Ti2HfVO8 [Pm]; PBE+U (remark: doubtful: it includes the strain energy of another functional's geometry); mixing enthalpy with respect to Pmn21 TiVO$_4$ and Pmn21 TiHfO$_4$ 3.031 meV per atom
Al3NPAs [P3m1], (11-20) surface, 5.5 Å film; GGA-PBEsol; electron affinity χ 4.65 eV
Au1 Cu1 Sn2 [Imm2, #44]; GGA-PBE; E$_f$ -0.10 eV per atom
I4 Pb1 Sn1 [P2/m, #10], nanosheet, 3 ML; PBE+D3(BJ); theoretical E$_{gap}$ 2.04 eV
Mo1 Si4 W1 [Cmmm, #65], neutral vacant silicon site (next to 2 Mo, 5 Si and 3 W), supercell of 36 atoms; r²SCAN; density of states within about 0.4 eV of the Fermi energy 0.317 states/eV per atom
Au1 Cu1 Sn1, film with its surfaces parallel to the (001) planes, film thickness ca. 13 Å, Miller indices {001} referred to the underlying tetragonal lattice; r²SCAN; theoretical E$_{gap}$ 0.00 eV
Fe1 Mo1 Pt2 [P4/mmm, #123]; MACE-MPA-0 (machine-learned potential); wavenumber of the lowest-lying optical phonon at the Brillouin zone centre (negative if imaginary) 86.94 cm⁻¹
diamond-cubic Ge [Fd$\bar{3}$m, #227]; GGA-PBE (remark: doubtful); Voigt–Reuss–Hill shear modulus 38.82 GPa; isotropic Young's modulus in the Voigt–Reuss–Hill (VRH) scheme 95.59 GPa; elastic constant C$_{11}$ 98.23 GPa; elastic constant C$_{12}$ 39.78 GPa; elastic constant C$_{44}$ 46.94 GPa; polycrystalline Poisson's ratio ν (Hill average) 0.231 [lab value: shear modulus 52 GPa (300 K, sqrt(C44(C11-C12)/2) from single-crystal constants), Young's modulus 132 GPa, C11 128.4 GPa (diamond, 298 K), C12 48.3 GPa (single crystal, 298 K, adiabatic), C44 67 GPa (single crystal, 293 K, ultrasonic), Poisson's ratio 0.278 (cubic)]
SnSi3CGe3 [Pmm2], neutral Sn-on-Si antisite (next to 2 C), 32-atom cell; r²SCAN (remark: doubtful: a label or description may not fit the structure that was computed); average displacement of first-nearest-neighbor atoms away from the defect site 0.296 Å
Co5 Fe1 Ga2 Ti4 [Amm2, #38]; r²SCAN (remark: doubtful: it includes the strain energy of another functional's geometry); mixing enthalpy with respect to P63/mmc Ti$_2$Fe$_3$Ga and P63/mmc Ti$_2$Co$_3$Ga -25.75 meV per atom
rhombohedral GeSe [R3m], sheet, 3 layers; rev-vdW-DF2 (remark: doubtful); work function φ 5.40 eV [lab value: GeSe (Pnma): work function 5.27 eV (photoemission)]
Ge1 Si1 W1, film with its surfaces parallel to the (110) planes, ca. 12 Å thick, outermost germanium exchanged for carbon; GGA-PBE; work function φ 4.44 eV